Computed values

| Crystal | Symmetry | Case | Method | Remark | Result | observed |
|---|---|---|---|---|---|---|
| EuCaS$_2$ | P4/mmm, #123 | - | DFT-r2SCAN | - | maximum on-site magnetic moment 6.76 μB; volume magnetization μ$_{0M}$ 0.84 T; absolute value of the spin polarization at E$_F$ 92 %; energy of the lowest non-ferromagnetic order relative to the ferromagnetic state 4 meV per magnetic atom | - |
| Au$_2$NaKSe$_2$ | P2$_1$/m, #11 | - | r²SCAN+rVV10 | - | mass per unit volume 6.49 g/cm^3; energy relative to competing phases 18 meV/atom; E$_{coh}$ per atom 3.25 eV per atom | - |
| NiLaBaO$_4$ | I4mm, #107 | - | r²SCAN+rVV10 | the magnetic order is undecided | magnetic moment 0.00 μB per atom | - |
| FeAg$_2$Ba$_2$O$_2$Se$_2$ | I4/mmm, #139 | - | DFT-r2SCAN | - | mass per unit volume 6.69 g/cm^3; energy relative to competing phases 100 meV/atom; E$_{coh}$ per atom 4.36 eV per atom | - |
| CaLiP | P4/nmm, #129 | gap: own, wavelength: 589, thickness: 500 | DFT-r2SCAN | - | calculated absorption onset relative to the band gap 0.04 eV; calculated Kane parameter E$_p$ for the transition across the lowest direct bandgap 4.37 eV; polarization anisotropy of the absorption onset 0.57 eV; absorption coefficient at 589 nm 4.52 per μm; theoretical maximum solar cell efficiency for a film 500 nm thick 27.2 %; refractive index at a wavelength of 589 nm 2.96 | - |
| Cd$_2$PtLa | Cmcm, #63 | compare: mixture | DFT (LDA) | - | V$_{LDA}$ 21.82 Å³ per atom; E$_f$ (LDA) -0.690 eV per atom | - |
| CuY$_2$O$_4$ | Cmce, #64 | - | r²SCAN+rVV10 | - | volume per atom 12.4 Å³ per atom | - |
| U$_4$Tl$_3$O$_{12}$ | P4/mmm, #123 | - | DFT-r2SCAN | - | enthalpy of formation -2.85 eV per atom | - |
| VAg$_3$Se$_4$ | P$\bar{4}$3m, #215 | - | DFT-PBE | - | mass per unit volume 4.79 g/cm^3; energy relative to competing phases -24 meV/atom; E$_{coh}$ per atom 3.28 eV per atom | - |
| MnHPO$_4$ | Cm, #8 | - | r²SCAN+U | - | magnetic moment 0.00 μB per atom | - |
| orthorhombic perovskite TiCaO$_3$ | - | - | DFT-PBE | - | mass per unit volume 3.96 g/cm^3; energy relative to competing phases -17 meV/atom; E$_{coh}$ per atom 6.45 eV per atom | density = 4 g/cm³ (perovskite, approximate) |
| MgMoO$_6$Se | R$\bar{3}$, #148 | - | r²SCAN+U | - | enthalpy of formation -1.84 eV per atom | - |
| Sr$_2$C$_2$S | P4/nmm, #129 | - | DFT-HSE06 | - | calculated smallest direct gap 3.57 eV | - |
| W$_2$MnO$_4$ | I4$_1$/amd, #141 | - | r²SCAN+U | - | E(lowest non-altermagnetic order) − E(lowest altermagnetic order) 110.2 meV per magnetic atom; average AM spin splitting 0.070 eV; maximum altermagnetic spin splitting 0.57 eV | - |
| Cs2Li2Al3Cl13 | P1 | - | r²SCAN+rVV10 | - | enthalpy of formation -2.05 eV per atom | - |
| Sc$_2$YLaO$_6$ | Pmc2$_1$, #26 | - | the RPA on formation and cohesion (on PBEsol's orbitals) | - | RPA energy of formation ΔE$_f$ -3.79 eV per atom | - |
| Li$_2$O$_2$ | P$\bar{6}$m2, #187 | - | DFT-HSE06 | - | calculated E$_g$ 3.92 eV | Li2O2 (P63/mmc): optical gap = 3.0 eV (powder, 295 K, UV/Vis diffuse reflectance) |
| CoFe | Fd$\bar{3}$m, #227 | - | DFT-r2SCAN | - | mass per unit volume 8.40 g/cm^3; energy relative to competing phases 120 meV/atom; E$_{coh}$ per atom 4.79 eV per atom; electronic density of states at the Fermi level N(E$_F$) 0.64 per eV per atom | CoFe (phase not stated): density = 8.3 g/cm³ (Permendur, nominal 50% Co) |
| AgCuBr2 | I-42d | - | DFT-r2SCAN | - | electronic part of the relative permittivity at the r²SCAN level 4.87 | - |
| CaLaO$_4$N | Cm, #8 | - | DFT-HSE06 | - | calculated E$_g$ 3.57 eV | - |
| OsCrO$_4$ | Pnc2, #30 | - | DFT-r2SCAN | - | maximum on-site magnetic moment 2.25 μB; volume magnetization μ$_{0M}$ 0.00 T | - |
| SrIF | P4/nmm, #129 | - | DFT-r2SCAN | - | electronic part of the relative permittivity at the r²SCAN level 3.09 | - |
| PdH | Fm$\bar{3}$m, #225 | - | DFT-PBE | - | calculated E$_g$ 0.00 eV | band gap = 0 eV (a metal, no gap) |
| Ge$_2$SiO$_6$ | P2/m, #10 | - | r²SCAN+rVV10 | - | magnetic moment 0.00 μB per atom | - |